Computed values

SevenNet-l3i5 (machine-learned potential) gives cubic ScN an average volume per atom of 11 Å^3/atom. Experiment gives it a volume of 10.94 Å³/atom (diffraction).

PBE gives a (110) film of V₂CB (roughly 8 Å in thickness, a {100} face of the cubic parent, outermost vanadium substituted with chromium) (remark: doubtful) a largest local spin magnetic moment μ_spin of 0.216 μB.

LDA gives a sheet of monoclinic Sb₄S₃Se₃ [P2/m] (1 monolayer) an E_vac − E_CBM of 5.1 eV.

PET-OMat-S (machine-learned potential) predicts that cubic Si₇Ge [P4̄3m] has a bulk elastic modulus of 84 GPa.

SevenNet-l3i5 (machine-learned potential) predicts that a MnP-type WP(001) slab [Pnma] (t_film = 12.5 Å) has a surface energy of 1.7 J/m^2.

r²SCAN predicts that cubic Zr₃TiPd₄Sn₄ [P4̄3m] has an enthalpy of formation of -0.8 eV per atom.

LDA predicts that tetragonal K₂Ga₃ [I4/mmm] has an average volume per atom of 25 Å^3/atom.

PBE gives a neutral S monovacancy (V_{S}) in defect chalcopyrite CdAl₂S₄ (relative to the pure elements, supercell of 35 atoms) (remark: doubtful: it includes the strain energy of another functional's geometry) a formation enthalpy of 3.0 eV.

GFN1-xTB (tight binding) predicts that monoclinic Sn₃Ge₄Si₂C [Cm] has a GH of 26.42 GPa, a Hill-averaged Young's modulus of 70.86 GPa, a frequency of the highest optical mode at Γ in the computed cell of 585.2 cm⁻¹, a Poisson's ratio from the Hill-averaged bulk and shear moduli of 0.341, a Vickers hardness predicted by an empirical model of 3.990 GPa and a polycrystalline longitudinal sound velocity of 4.510 km/s.

HSE06 predicts that hexagonal TiSnO₄ [P6₃mc] (remark: doubtful: it includes the strain energy of another functional's geometry) has a ΔE_mix vs. P63/mmc TiO₂ and P63/mmc SnO₂ of -30.19 meV/atom.

HSE06@PBE predicts that the (010) surface of monoclinic HfO2 [P21/c] (7.8 Å film) has a calculated bandgap energy of 3.4 eV. When bulk HfO2 (monoclinic, P21/c) is measured, the band gap is 5.7 eV.

PBEsol predicts that a Ge-on-Ga substitution (Ge_{Ga}) (site 4 of 4) in a sheet of Ga₄Se₃S (1/16 substitution) (remark: doubtful) has a substitution energy E_sub of 1.6 eV.